Formula & Space group & observed & Theory & Result \\
\hline
calcite-type CdCO$_3$ & - & - & LAK & orientation-averaged shear modulus G 36.4 GPa; E (polycrystalline average) 98.2 GPa; isotropic Poisson's ratio 0.348; elastic stiffness constant C$_{11}$ 189 GPa; elastic stiffness constant C$_{12}$ 96.8 GPa; elastic stiffness constant C$_{13}$ 81.6 GPa \\
Mn$_4$Be$_3$Si$_3$O$_{12}$S & P-43n & - & LAK & orientation-averaged shear modulus G 50.5 GPa; E (polycrystalline average) 133 GPa; isotropic Poisson's ratio 0.321; elastic stiffness constant C$_{11}$ 179 GPa; elastic stiffness constant C$_{12}$ 96.4 GPa; elastic stiffness constant C$_{13}$ 96.4 GPa \\
inverse spinel In$_2$MgS$_4$ & Imma & - & optB86b-vdW & orientation-averaged shear modulus G 25.6 GPa; E (polycrystalline average) 68.3 GPa; isotropic Poisson's ratio 0.336 \\
chalcopyrite CdSnAs2 & I-42d & Young's modulus 75.3 GPa & HSE06+D3 & orientation-averaged shear modulus G 27.2 GPa; E (polycrystalline average) 71.3 GPa; isotropic Poisson's ratio 0.310; elastic stiffness constant C$_{11}$ 85.9 GPa; elastic stiffness constant C$_{12}$ 50.7 GPa; elastic stiffness constant C$_{13}$ 51.2 GPa \\
CsSCN & Pnma & - & rVV10 & orientation-averaged shear modulus G 5.72 GPa; E (polycrystalline average) 15.5 GPa; isotropic Poisson's ratio 0.356; elastic stiffness constant C$_{11}$ 23.2 GPa; elastic stiffness constant C$_{12}$ 9.7 GPa; elastic stiffness constant C$_{13}$ 20.0 GPa \\
Ca2CuO3 & Immm & - & revPBE & orientation-averaged shear modulus G 55.6 GPa; E (polycrystalline average) 141 GPa; isotropic Poisson's ratio 0.270; elastic stiffness constant C$_{11}$ 163 GPa; elastic stiffness constant C$_{12}$ 24.4 GPa; elastic stiffness constant C$_{13}$ 41.7 GPa \\
inverse spinel Fe$_2$MgO$_4$ & Imma & Fe2MgO4 (alloy, Fd-3m): shear modulus 80.1 GPa (ultrasonics at 300 MPa) & revPBE & orientation-averaged shear modulus G 69.7 GPa; E (polycrystalline average) 181 GPa; isotropic Poisson's ratio 0.298 \\
NbInO$_4$ & P2/c & - & DFT-LDA & orientation-averaged shear modulus G 68.2 GPa; E (polycrystalline average) 182 GPa; isotropic Poisson's ratio 0.337; elastic stiffness constant C$_{11}$ 268 GPa; elastic stiffness constant C$_{12}$ 163 GPa; elastic stiffness constant C$_{13}$ 158 GPa \\